DFT results

- NaCl-type CaSe: DFT (r2SCAN) volume 26.2 A^3/atom
- ordered Cd0.125Hg0.625Zn0.25S0.5Se0.5 (space group Amm2, #38): DFT (r2SCAN) volume 25.9 A^3/atom
- ordered In0.5Al0.5Se (space group Cm, #8): PBE+D3(BJ) volume 23.9 A^3/atom
- ordered GaTe0.25Se0.75 (space group P2/m, #10): PBE+D3(BJ) volume 26.0 A^3/atom
- Hf3C2N (space group Immm, #71): DFT-PBEsol volume 11.9 A^3/atom
- LiTaO3 (space group R-3c): DFT (LDA) volume 10.3 A^3/atom [expt.: LiTaO3 (R3c): volume = 10.57 Å³/atom (293 K, diffraction)]
- HfWN2 (space group P-6, #174): SevenNet-0 (machine-learned potential) volume 11.5 A^3/atom
- LiAuO (space group I4/mmm): DFT-PBE volume 13.8 A^3/atom
- GeTe (space group P4/nmm, #129): PET-OMat-S (machine-learned potential) volume 27.0 A^3/atom [expt.: GeTe (Fm-3m): volume = 27.16 Å³/atom (diffraction)]
- ordered CoNiAl0.5In1.5 (space group I4mm, #107): PET-OMat-S (machine-learned potential) volume 14.6 A^3/atom
- NaGaBr4 (space group Cmcm, #63): PBE+D3(BJ) volume 32.8 A^3/atom
- LaAu2 (space group P6/mmm, #191): PET-OMAD-S (machine-learned potential) (remark: doubtful: it relaxed to a cell whose proportions differ from the given one's by over 8%) volume 22.9 A^3/atom
- Ga2AlSbAs2 (space group Cm, #8): PET-OMAD-S (machine-learned potential) volume 24.6 A^3/atom
- TiO2-II (space group Pbcn, #60): Buckingham (force field) volume 10.0 A^3/atom [expt.: TiO2 (P42/mnm): volume = 10.39 Å³/atom (diffraction)]
- CoNiSi4 (space group R-3m): SevenNet-0 (machine-learned potential) volume 13.1 A^3/atom
- TaAs (space group I41md, #109): DFT (r2SCAN) volume 17.4 A^3/atom
- CSi3 (space group P3m1, #156): DFT-PBEsol volume 14.6 A^3/atom
- CsCl (space group Pm-3m): DFT (LDA) volume 31.4 A^3/atom [expt.: volume = 35.04 Å³/atom (diffraction)]
- cubic perovskite SrNbO3 (space group Pm-3m, #221): DFT-PBEsol volume 13.0 A^3/atom [expt.: SrNbO3 (Pnma): volume = 13.07 Å³/atom (diffraction)]
- chalcopyrite AgGaS2 (space group I-42d, #122): MACE-MPA-0 (machine-learned potential) volume 22.2 A^3/atom [expt.: volume = 21.15 Å³/atom (diffraction)]
- SrAg5 (space group P6/mmm, #191): DFT-PBEsol volume 21.1 A^3/atom [expt.: volume = 21.29 Å³/atom (diffraction)]
- NbC (space group P63/mmc, #194): DFT-PBE volume 13.2 A^3/atom [expt.: NbC (Fm-3m): volume = 11.16 Å³/atom (diffraction)]
- zinc-blende InAs (space group F-43m, #216): DFT-PBE volume 29.7 A^3/atom [expt.: volume = 27.79 Å³/atom (diffraction)]
- YSc2N3 (space group I4/mmm): DFT-PBEsol volume 12.3 A^3/atom
- Pt (space group Fm-3m, #225): DFT (r2SCAN) volume 15.3 A^3/atom [expt.: volume = 15.09 Å³/atom (diffraction)]
- LaNiBN (space group P4/nmm, #129): DFT-PBE volume 13.1 A^3/atom [expt.: volume = 13.29 Å³/atom (diffraction)]
- TaMoSe4 (space group Cm, #8): r2SCAN+rVV10 volume 21.3 A^3/atom
- B1 ScN: PET-OMAD-S+D3(BJ) (machine-learned potential) volume 10.8 A^3/atom [expt.: volume = 10.94 Å³/atom (diffraction)]
- ordered Ga0.8Al0.2P0.6Sb0.4 (space group Cm, #8): PET-OMAD-S+D3(BJ) (machine-learned potential) volume 22.4 A^3/atom
- MoIrCuAl6 (space group I4mm, #107): DFT (LDA) volume 16.5 A^3/atom
- sphalerite (ZnS): DFT (r2SCAN) volume 19.5 A^3/atom [expt.: volume = 20.51 Å³/atom (diffraction)]
- SnSiO4 (space group P-421m): DFT (r2SCAN) volume 9.8 A^3/atom